strontium dihydride [Fm-3m] | DD-r2SCANH with spin-orbit coupling | calculated band gap 2.9 eV
CdSrSiS4 [I-4] | HSE06 | calculated band gap 3.3 eV; vs experimental value: CdSrSiS4 (orthorhombic layered, Ama2): band gap = 3.61 eV (powder, UV-vis-NIR diffuse reflectance)
TaVBe [Imma] | r2SCAN | calculated band gap 0.0 eV
SrMnTeO6 [P312] | HSE06 | calculated band gap 4.3 eV
MgLaPTe [P6_3mc] | HSE06 | calculated band gap 1.4 eV
ZnCl2 [Pa-3] | HSE06 | calculated band gap 3.6 eV
MoCu2O4 [C2/c] | HSE06 | calculated band gap 1.9 eV
KLaC2O6 [I-42d] | r2SCAN | calculated band gap 5.2 eV
InTlCs2F6 [Fm-3m] | HSE06 | calculated band gap 5.3 eV
double perovskite FeCa2SbO6 | r2SCAN | calculated band gap 1.7 eV
Mg3TeSe2 [Imm2] | HSEsol | calculated band gap 2.9 eV
WF3 [C2/m] | HSE06+D3 | calculated band gap 3.6 eV
Li5MnN4 [P-4m2] | HSE06 | calculated band gap 1.9 eV
Cs2Na4Te3 [I4/mmm] | r2SCAN | calculated band gap 2.6 eV
platinic bromide [Fdd2] | HSE06 | calculated band gap 0.2 eV
LuKCs2F6 [Fm-3m] | HSE06 | calculated band gap 8.4 eV
SnCaBa [Pnma] | HSE06 with spin-orbit coupling | calculated band gap 0.6 eV
natisite-type TiNa2GeO5 | HSE06 | calculated band gap 5.3 eV
monoclinic ScKRb2F6 | HSE06 | calculated band gap 8.9 eV
HfCuRbS3 [Cmcm] | DD-r2SCANH with spin-orbit coupling | calculated band gap 1.9 eV; vs experimental value: band gap = 1.7 eV (powder, diffuse reflectance)
AlMgKSb2 [I-4m2] | HSEsol | calculated band gap 1.0 eV
cubic FeCsO2 | r2SCAN+U | calculated band gap 3.9 eV
AlSeCl [Pca2_1] | r2SCAN+rVV10 | calculated band gap 4.5 eV
PaO2F [Cmcm] | HSE06 | calculated band gap 4.7 eV
KTa(BO3)2 [R-3] | HSE06 | calculated band gap 5.2 eV
Mg2SiO4 [Fd-3m] | GW (G₀W₀@r2SCAN) | calculated band gap 8.7 eV; vs experimental value: Mg2SiO4 (forsterite, Pnma): band gap = 8.7 eV (300 K, normal-incidence specular reflectance)
NbNd2KO6 [C2/m] | HSE06 (remark: 4f levels left out) | calculated band gap 5.2 eV
HgK2Te [Fm-3m] | r2SCAN+rVV10 | calculated band gap 2.2 eV
TcCrLaSrO6 [R3] | r2SCAN | calculated band gap 1.5 eV
Zn2CaAs2 [P-3m1] | GW (G₀W₀@r2SCAN) | calculated band gap 1.4 eV
NaKSO4 [Ama2] | HSE06 | calculated band gap 6.7 eV
AgCa5Li2 [P4/mmm] | PBE | calculated band gap 0.0 eV